Simulation summary

1. GaTlF<sub>6</sub>(01-12) surface (space group R-3): HSE06, as a correction to r2SCAN+rVV10 ionisation potential at the HSE06 level 11.93 eV, depth of the HSE06 conduction band minimum below the vacuum level 6.91 eV
2. LiAlTe2 (space group I-42d), (110) surface: HSE06, as a correction to r2SCAN+rVV10 ionisation potential at the HSE06 level 6.09 eV, HSE06 electron affinity of the most stable surface 3.15 eV
3. Cu2MgSnTe4 (space group I-42m), (001) surface: HSE06, as a correction to r2SCAN+rVV10 ionisation potential at the HSE06 level 5.11 eV, depth of the HSE06 conduction band minimum below the vacuum level 4.18 eV
4. AlZnSbTe(11-20) surface (space group R3m): HSE06, as a correction to r2SCAN+rVV10 ionisation potential at the HSE06 level 5.34 eV, depth of the HSE06 conduction band minimum below the vacuum level 3.29 eV
5. stannite Cu2ZnGeSe4 (space group I-42m), (001) surface: HSE06, as a correction to r2SCAN+rVV10 ionisation potential at the HSE06 level 5.11 eV, HSE06 electron affinity of the most stable surface 4.26 eV
6. CdCu<sub>2</sub>SiTe<sub>2</sub>S<sub>2</sub>(100) surface (space group C2): HSE06, as a correction to r2SCAN+rVV10 ionisation potential at the HSE06 level 5.07 eV, depth of the HSE06 conduction band minimum below the vacuum level 3.41 eV
7. Ga<sub>3</sub>CuAs<sub>2</sub>Se<sub>2</sub>(001) surface (space group P-4m2): HSE06, as a correction to r2SCAN+rVV10 ionisation potential at the HSE06 level 5.22 eV, HSE06 electron affinity of the most stable surface 4.06 eV
8. Ca4N2S (space group Pnma), (010) surface: HSE06, as a correction to r2SCAN+rVV10 ionisation potential at the HSE06 level 3.16 eV, depth of the HSE06 conduction band minimum below the vacuum level 0.14 eV
9. Mn<sub>2</sub>Ge<sub>3</sub>O<sub>8</sub>(100) surface (space group C2/m): HSE06, as a correction to r2SCAN+U+rVV10 ionisation potential at the HSE06 level 4.93 eV, HSE06 electron affinity of the most stable surface 1.58 eV
10. GaSb-I(110) surface: HSE06, as a correction to r2SCAN+rVV10 ionisation potential at the HSE06 level 4.74 eV, HSE06 electron affinity of the most stable surface 3.63 eV [measured: ionisation energy = 4.91 eV ((110) face), electron affinity = 4.06 eV (single crystal, (110) face, photoelectric threshold minus gap)]
11. β-FeBiO<sub>3</sub>(100) surface (space group Pnma): HSE06, as a correction to r2SCAN+U+rVV10 (remark: about 0.4 eV less on a face of like energy) ionisation potential at the HSE06 level 6.39 eV, HSE06 electron affinity of the most stable surface 3.45 eV
12. Zn<sub>2</sub>CdTe<sub>2</sub>Se(010) surface (space group Cc): HSE06, as a correction to r2SCAN+rVV10 ionisation potential at the HSE06 level 5.70 eV, HSE06 electron affinity of the most stable surface 3.73 eV
13. CdErCsTe<sub>3</sub>(010) surface (space group Cmcm): HSE06, as a correction to r2SCAN+rVV10 (remark: 4f levels left out) ionisation potential at the HSE06 level 2.96 eV, HSE06 electron affinity of the most stable surface 0.90 eV
14. orthorhombic ZrCaO<sub>3</sub>(010) surface (space group Pnma): HSE06, as a correction to r2SCAN (remark: from the mean of two faces 1.3 eV apart; about 1.2 eV more on a face of like energy) ionisation potential at the HSE06 level 6.35 eV, depth of the HSE06 conduction band minimum below the vacuum level 0.70 eV
15. ZnGaPS (space group R3m), (11-20) surface: HSE06, as a correction to r2SCAN+rVV10 ionisation potential at the HSE06 level 6.02 eV, HSE06 electron affinity of the most stable surface 3.23 eV
16. ZnMg<sub>2</sub>O<sub>3</sub>(10-12) surface (space group P-3m1): HSE06, as a correction to r2SCAN+rVV10 ionisation potential at the HSE06 level 6.01 eV, depth of the HSE06 conduction band minimum below the vacuum level 0.97 eV
17. wurtz-stannite GaCd<sub>2</sub>AgS<sub>4</sub>(010) surface: HSE06, as a correction to r2SCAN+rVV10 ionisation potential at the HSE06 level 6.66 eV, depth of the HSE06 conduction band minimum below the vacuum level 4.35 eV
18. In<sub>2</sub>GeSe<sub>4</sub>(100) surface (space group C2/m): HSE06, as a correction to r2SCAN+rVV10 ionisation potential at the HSE06 level 4.93 eV, HSE06 electron affinity of the most stable surface 4.42 eV
19. ZnCu<sub>2</sub>SiTe<sub>2</sub>S<sub>2</sub>(010) surface (space group Fmm2): HSE06, as a correction to r2SCAN+rVV10 (remark: a learned potential puts a cut that couldn't be used 0.13 J/m² lower) ionisation potential at the HSE06 level 5.27 eV, HSE06 electron affinity of the most stable surface 4.30 eV
20. NaLi₂AsO₄(0 1 0) surface (space group #31): HSE06, as a correction to r2SCAN+rVV10 ionisation potential at the HSE06 level 7.61 eV, depth of the HSE06 conduction band minimum below the vacuum level 1.42 eV
21. ilmenite-type SnCdO<sub>3</sub>(0001) surface: HSE06, as a correction to r2SCAN+rVV10 ionisation potential at the HSE06 level 7.14 eV, HSE06 electron affinity of the most stable surface 4.31 eV
22. SnAg<sub>2</sub>TeS<sub>2</sub>(100) surface (space group Cmc2<sub>1</sub>): HSE06, as a correction to r2SCAN+rVV10 ionisation potential at the HSE06 level 5.66 eV, HSE06 electron affinity of the most stable surface 4.43 eV
23. lithium niobite (NbLiO<sub>2</sub>), (11-20)-oriented surface, against: water: HSE06, as a correction to r2SCAN+rVV10 ionisation potential at the HSE06 level 3.55 eV, depth of the HSE06 conduction band minimum below the vacuum level 1.14 eV
24. InSiTe<sub>3</sub>(0001) surface (space group P-31m): HSE06, as a correction to r2SCAN+rVV10 ionisation potential at the HSE06 level 5.33 eV, HSE06 electron affinity of the most stable surface 4.54 eV
25. M'-TaGdO<sub>4</sub>(110) surface: HSE06, as a correction to r2SCAN+rVV10 ionisation potential at the HSE06 level 8.61 eV, depth of the HSE06 conduction band minimum below the vacuum level 2.94 eV
26. Y<sub>2</sub>Te<sub>3</sub>(010) surface (space group Fddd): HSE06, as a correction to r2SCAN+rVV10 ionisation potential at the HSE06 level 5.29 eV, HSE06 electron affinity of the most stable surface 4.12 eV
27. ZnCu<sub>2</sub>SiSeS<sub>3</sub>(001) surface (space group Cm): HSE06, as a correction to r2SCAN+rVV10 ionisation potential at the HSE06 level 5.27 eV, depth of the HSE06 conduction band minimum below the vacuum level 2.95 eV
28. LiNaTe(100) surface (space group Pnma): HSE06, as a correction to r2SCAN+rVV10 (remark: about 0.9 eV more on a face of like energy) ionisation potential at the HSE06 level 3.63 eV, HSE06 electron affinity of the most stable surface 0.17 eV
29. BeLiN(100) surface (space group P2<sub>1</sub>/c), against: water: HSE06, as a correction to r2SCAN+rVV10 ionisation potential at the HSE06 level 4.06 eV, depth of the HSE06 conduction band minimum below the vacuum level 0.18 eV
30. rock salt PbPo(100) surface, against: InP: HSE06, as a correction to r2SCAN+rVV10 ionisation potential at the HSE06 level 4.83 eV, depth of the HSE06 conduction band minimum below the vacuum level 4.16 eV
31. Cu2CdSiSeS3 (space group Cm), (001) surface: HSE06, as a correction to r2SCAN+rVV10 ionisation potential at the HSE06 level 5.55 eV, HSE06 electron affinity of the most stable surface 3.41 eV
32. scheelite-type HfGeO<sub>4</sub>(001) surface: HSE06, as a correction to r2SCAN+rVV10 ionisation potential at the HSE06 level 8.85 eV, HSE06 electron affinity of the most stable surface 2.60 eV